At the r2SCAN+D4 level, AgI (space group P63/mmc) shows a closest approach in energy of the top valence band to the next lower band around the VBM of 0.00 eV, a minimum eigenvalue of the hole effective-mass tensor of 0.65 m₀, a hole effective mass in the heaviest direction of 12.31 m₀ and a splitting between the top two valence bands at the VBM of 0.00 eV.

At the r2SCAN+rVV10 level, Tl2Se (space group I422) shows a mean atomic volume of 30 Å^3/atom.

According to r2SCAN, Bi2InS4Cl (space group C2/m) has a ρ of 5.97 g cm⁻³, an energy above the convex hull of competing phases of -7 meV per atom and a cohesive energy of the solid of 3.19 eV/atom.

At the r2SCAN+rVV10 level, In3AsSe3 (space group P3m1) shows a mean atomic volume of 28 Å^3/atom.

According to r2SCAN+rVV10, CsSbF4 (space group Pmmn) has a formation energy of -2.7 eV/atom.

At the r2SCAN level, Pd2AgH2 (space group P-3m1) shows a formation energy of -0.1 eV/atom.

At the r2SCAN level, Sr2TaSbO6 (space group R-3) shows a total magnetic moment per atom of 0.0 Bohr magnetons per atom.

At the r2SCAN+rVV10 level, Rh2IrPt4Cu2 (space group I4mm) shows a hyperbolic bandwidth of 0.00 eV, a chroma of 4, a lightness L* of 89, a CIELAB a* of 0.00, a CIELAB yellow-blue coordinate b* of 4 and a plasma energy (minimum over polarisation directions) of 4.63 eV.

According to HSE06, In2GeSiO6 (space group P312) has a theoretical minimum direct band gap of 3.87 eV and a ρ of 5.07 g cm⁻³.

At the r2SCAN, of the electrons alone level, TlPSe2S (space group Cmmm) shows a double refraction of 0.405 and a refractive index n of 2.553.

At the r2SCAN level, MgZrO3 (space group R3c) shows a hydrostatic piezoelectric strain constant of 3.7 pC/N, a minimum principal converse piezoelectric coefficient d with the field along the polar axis of 1.1 pC/N, a maximum shear piezoelectric coefficient of 9.2 pC/N and a maximum thickness-shear electromechanical coupling coefficient k² of 3.3 %.

At the r2SCAN+D4 level, YSeF (space group Pmmn) shows a mean atomic volume of 24 Å^3/atom. Measurements on YSeF (Pnma) find a volume of 21.28 Å³/atom (diffraction).

According to r2SCAN, ScMnB4 (space group Cmmm) has a largest atom-resolved magnetic moment of 1.74 μ_B, a spontaneous magnetization of 0.00 T, a modulus of the electron spin polarization P(E_F) of 0.0 % and an energy of the lowest non-ferromagnetic order relative to the ferromagnetic state of -14 meV per magnetic atom.

At the r2SCAN+rVV10 level, Ti2CSb2 (space group I4/mmm) shows a largest principal value of the plasma frequency tensor of 3.76 eV and an average basal-plane plasma frequency ω_pl of 3.76 eV.

At the DD-r2SCANH with spin-orbit coupling level, SeS2 (space group R-3m) shows a theoretical VBM–CBM gap of 0.9 eV.

At the r2SCAN, static, by perturbation theory level, Zn3WN4 (space group Pmn21) shows a static Kurtz–Perry effective NLO coefficient d_KP of 11.50 pm/V and a largest zero-frequency second-harmonic coefficient d for co-polarized fields of 18.02 pm/V.